Simulation summary

Formula & Space group & Case & Functional & Volume [Å³ per atom] & lab value \\
\hline
C16H10HgN4O2 & P-1 & at 1.5 GPa & rVV10 & 9.6 & C16H10HgN4O2 (P-1) at ambient pressure: volume = 10.44 Å³/atom (85 K, diffraction) \\